DFT results

With r2SCAN, we obtain for CoTi2 (Fm-3m) a cell volume per atom of 16.0 Å³ per atom. Experimentally, CoTi2 (Fd-3m) has a volume of 12.70 Å³/atom (diffraction).
Calculations on magnesite (magnesium carbonate) (R-3c, #167) with GW (G₀W₀@PBE) yield a calculated bandgap energy of 8.39 eV.
Calculations on Re2O4Cl5 (P1, #1) (-0.75% biaxial strain in the (001) plane) with rev-vdW-DF2 (remark: doubtful) yield a hole conductivity effective mass (directional harmonic mean) of 6.259 m₀.
Calculations on Ge2OF2 (C2/m) with LDA (remark: doubtful: it includes the strain energy of another functional's geometry) yield a ΔH_f of -1.91 eV per atom.
Calculations on ordered W0.5Mo0.5Se0.75Te1.25 (P3m1, #156) (+2% uniaxial strain along [0001], other dimensions held) with rev-vdW-DF2 yield an electron band mass of 0.46 m₀.
Calculations on manganese gallium nitride (Mn3GaN) (Pm-3m, #221) (no spin) with PBE yield a calculated bandgap energy of 0.00 eV.
Calculations on NbTaCSi (Pmm2) with LDA yield a cell volume per atom of 14.0 Å³ per atom.
Calculations on GeSi9 (Cm) (+2% uniaxial strain along [010]) with HSE06@PBE yield a calculated min. direct gap of 1.473 eV.
Calculations on NaLiBa2Bi2 (P-62m) with PET-OMat-S (machine-learned potential) yield a cell volume per atom of 36.3 Å³ per atom.
With PET-OMat-S (machine-learned potential), we obtain for γ-Nb4N3 (-1.5% biaxial strain in the (110) plane) a cell volume per atom of 12.0 Å³ per atom.
With r2SCAN, we obtain for Ag5Hg (P3m1, #156) an electronic density of states near the Fermi level (within about 0.4 eV) of 0.254 states/eV per atom.
Calculations on Na2ZnSe2 (P21/c) with SevenNet-l3i5 (machine-learned potential) yield a cell volume per atom of 24.9 Å³ per atom.
With PBE, we obtain for Al3V3N8 (R-3m) (-3% biaxial strain in the (0001) plane) a unit-cell edge length a of 5.641 Å, a unit-cell parameter c of 14.45 Å, a D_calc of 4.327 g cm⁻³, a mean distance to the closest neighbouring atom of 1.860 Å, a smallest first-neighbour distance of nitrogen of 1.817 Å and a longest N–neighbour distance in the first coordination sphere of 2.012 Å.
Calculations on zinc blende cuprous bromide (-1% uniaxial strain along [111]) with GFN1-xTB (tight binding) yield a strain energy per atom of 0.347 meV atom⁻¹ and a uniaxial stress σ (positive in tension) of -0.450 GPa.
With PBEsol, we obtain for Ta3WC4 (C2/m) (C2/m order with 46% unlike pairs) an electronic density of states near the Fermi level (within about 0.4 eV) of 0.290 states/eV per atom.
With PBEsol, we obtain for strontium peroxide (SrO2) (I4/mmm, #139) an ε(0) of 14.2.
With LDA, we obtain for SnS2 (I-42d) (-1.5% biaxial strain in the (100) plane) a strain energy per atom of 1.959 meV atom⁻¹ and a ⟨σ_∥⟩ (tension positive) of -0.747 GPa.
With PW91, we obtain for CrSi2 (Fm-3m) a ΔH_f of 0.22 eV per atom. In the lab, CrSi2 (P6222) shows a formation enthalpy of -23.1 kcal/mol (298 K).
With PET-OMat-S (machine-learned potential), we obtain for HfZrTiN3 (P3m1, #156) (+1% biaxial strain in the (0001) plane) a cell volume per atom of 11.3 Å³ per atom.
Calculations on anosovite-type tantalum(V) nitride (-3.6% biaxial strain in the (001) plane, other dimensions held) with CHGNet 0.3.0+D3(BJ) (machine-learned potential) yield a strain energy per atom of 67.54 meV atom⁻¹ and a ⟨σ_∥⟩ (tension positive) of -26.75 GPa.
Calculations on gallium(II) sulfide (GaS) (R3m, #160) (+3.6% uniaxial strain along [0001]) with PBEsol+D3(BJ) yield a calculated min. direct gap of 2.003 eV. Measurements on unstrained GaS (P63/mmc) find a smallest direct gap of 2.92 eV (modulated reflectance at room temperature).
Calculations on NbSnSe4 (P2/m, #10) with PBE+D3(BJ) yield an average nearest-neighbor distance at the 3-coordinate Se site of 2.682 Å.
With MACE-MPA-0 (machine-learned potential), we obtain for Cs4LiAgV2O8 (Cm) (+3% uniaxial strain along [100]) a cell volume per atom of 21.4 Å³ per atom.
Calculations on SnZnSeTe (R3m, #160) with PET-OMAD-S (machine-learned potential) yield a bulk modulus K of 49 GPa.
With PBEsol, we obtain for TaCo2 (Fd-3m) a cell volume per atom of 12.2 Å³ per atom. When it is measured, the volume is 12.59 Å³/atom (diffraction).
Calculations on ordered Hf0.25Zr0.75O2 (Pmm2, #25) (-1% biaxial strain in the (100) plane) with PBEsol yield a cell volume per atom of 10.9 Å³ per atom.
With PBEsol+U, we obtain for La2ScFeO6 (R-3, #148) (remark: doubtful) an electron band mass of 1.74 m₀.
Calculations on Ba4Fe2O7 (P21/c, #14) with PBE+U yield a net spin moment of 0.00 μB/atom.
With PET-OMat-S (machine-learned potential), we obtain for CoCu2Al3 (P4/mmm, #123) (remark: without LO-TO splitting) a highest Γ-point phonon frequency of 368 cm⁻¹.
Calculations on MnNbSe4 (P-6m2, #187) with rev-vdW-DF2 yield a D_calc of 6.312 g cm⁻³, a mean distance to the closest neighbouring atom of 2.534 Å, a unit-cell edge length a of 3.424 Å, a unit-cell parameter c of 12.01 Å and an average nearest-neighbor distance at the 6-coordinate Mn site of 2.469 Å.
With PW91, we obtain for CdSnO2 (P4/nmm, #129) (at 6 GPa) an electronic density of states near the Fermi level (within about 0.2 eV) of 0.181 states/eV per atom.
Calculations on BaAl4 (I4/mmm, #139) (at 6 GPa) with optB86b-vdW yield a cell volume per atom of 21.4 Å³ per atom.